DFT results

perovskite KMgF3 (Pm-3m), wavelength: 165; HSE06 with independent particles; absorption coefficient at 165 nm on HSE06's bands: 0 per μm; electronic permittivity by independent particles on HSE06's bands: 1.97; Abbe number on HSE06's bands: 132.6 [measured: electronic permittivity 1.85 (single crystal, infrared reflectivity at room temperature)]